First-principles data

formula; space group; system; measured; theory; remark; result
open-framework silicon (Si24); -; substitutional Be (site 2 of 3), 1.67% Be doping; -; WC; -; computed gap between filled and empty levels 0.000 eV
Zn3Se2Te; Cc, #9; (010) slab, 6.1 Å thick; -; LDA; -; ionization potential 5.71 eV
PbSnS2; Pmmn, #59; (010) slab, 11.7 Å thick; -; r2SCAN; -; electron affinity 3.13 eV
MgZn3O4; Pmmm, #47; -; -; SevenNet-0 (machine-learned potential); -; "shear modulus (Hill average) 55.90 GPa; Young's modulus (Hill average) 151.2 GPa; Poisson's ratio (Hill average) 0.352; longitudinal speed of sound in a polycrystal 6.463 km/s; transverse speed of sound in a polycrystal 3.086 km/s; elastic Debye temperature 478.7 K"
LiCeSn2; Cmcm, #63; -; volume = 22.71 Å³/atom (diffraction); PBEsol; -; volume 23.4 Å³ per atom
NbWMo2Te8; P-6m2, #187; As-on-Te substitution (site 4 of 4), 1-in-32 replacement; -; WC; doubtful: the cells may differ in a second way, such as a distortion that only some of them made, so their differences needn't come from the stated change; density of states within about 0.4 eV of the Fermi level 0.386 states/eV per atom
NaCl-type magnesium selenide; -; -; refractive index = 2.48 (halite type, at 589 nm); HSE06; -; "onset of strong absorption (10 per μm) 4.573 eV; reflectance at 589 nm 18.52 %; refractive index at 589 nm 2.510; extinction coefficient at 589 nm 0.000; refractive index at 193 nm 2.862; extinction coefficient at 193 nm 2.789"
CoNi6Cu; P4/mmm, #123; -; -; N12; -; "density of states within about 0.4 eV of the Fermi level 1.323 states/eV per atom; spin polarisation near the Fermi level -59.10 %; largest spin moment on one atom 1.634 μB"
Ca5InGa2; Fmmm, #69; neutral Ca vacancy (14-fold site), 32-site supercell; -; HSE06; -; density of states within about 0.4 eV of the Fermi level 0.515 states/eV per atom
Ti10VSb5; C2, #5; neutral vanadium antisite on the Sb site (next to 10 Ti), supercell size: 32 atoms, reference: pure elements; -; PBEsol; -; formation energy 2.29 eV
Ti2Si; P31m, #157; neutral Ti vacancy (11-fold site), 27-site supercell; -; PBEsol; -; density of states within about 0.4 eV of the Fermi level 0.889 states/eV per atom
SrPt5; P6/mmm, #191; Ni-on-Pt substitution (6-fold site), 1-in-30 replacement; -; r2SCAN; -; density of states within about 0.4 eV of the Fermi level 0.680 states/eV per atom
iron indium selenide; I-42m, #121; -; -; HSE06; -; largest spin moment on one atom 3.557 μB
Pd3AuSb8; R-3; (0001) surface, 7.5 Å film; -; r2SCAN; -; surface energy 0.94 J/m²
Hf4FeSi; P4/mcc, #124; -; -; PBEsol; -; bulk modulus 133 GPa
Mg4Pt2Ag; R-3m, #166; -; -; PET-MAD-S 1.6 (machine-learned potential); -; formation energy -0.65 eV per atom
MoCrAs3P; Cm, #8; -; -; r2SCAN; -; "density of states within about 0.4 eV of the Fermi level 0.375 states/eV per atom; energy of mixing from MoCrAs4 and MoCrP4 in the Cm structure -2.135 meV/atom"
Hf4Zr3Ti; Pmn21; -; -; HSE06; -; density of states within about 0.4 eV of the Fermi level 0.649 states/eV per atom
KTlPb2Br6; R3; Cl substituting for Br (site 1 of 2), 1 in 18; -; PBEsol; -; "computed widest gap near the Fermi level 2.384 eV; computed gap between filled and empty levels 2.384 eV"
CdInPSe; -; slab cut parallel to the (11-20) plane, film thickness ~8 Å, plane indexed on the ordered lattice, As replacing the outermost P atoms; -; HISS; -; computed smallest direct gap 2.379 eV
SrInAlTe4; P4/nbm, #125; (100) slab, 12.4 Å thick; -; r2SCAN; -; electron affinity 4.26 eV
SrMgPdSi2; I-4m2, #119; -; -; HSE06; -; density of states within about 0.2 eV of the Fermi level 0.255 states/eV per atom
Cd8S6SeTe; R3m, #160; neutral Cd vacancy (site 5 of 8), supercell size: 48 atoms, reference: pure elements; -; r2SCAN; -; formation energy 4.40 eV
TaV5C6; C2/m, #12; -; -; PBEsol; -; "density of states within about 0.4 eV of the Fermi level 0.532 states/eV per atom; shear modulus (Hill average) 220.8 GPa; Young's modulus (Hill average) 540.2 GPa; Poisson's ratio (Hill average) 0.223; longitudinal speed of sound in a polycrystal 8.983 km/s; transverse speed of sound in a polycrystal 5.362 km/s"